r2SCAN+D3(BJ) run on rhombohedral ordered In0.5Ga0.25Al0.25P [R3m] finished: computed smallest direct gap = 1.295 eV
r2SCAN+D3(BJ) run on cubic K2SnBr6 [Fm-3m] finished: computed smallest direct gap = 1.608 eV
GW (G0W0@PBEsol) run on B1 CaO, +3% biaxial strain in the (001) plane, other dimensions held finished: computed smallest direct gap = 5.690 eV; vs experimental value: unstrained CaO (Fm-3m): smallest direct gap 7.08 eV (assigned to Γ though others put the least direct gap at X, at an unstated temperature)
PBE run on CdI2-type MgI2 [P-3m1], +2% biaxial strain in the (0001) plane finished: computed smallest direct gap = 3.471 eV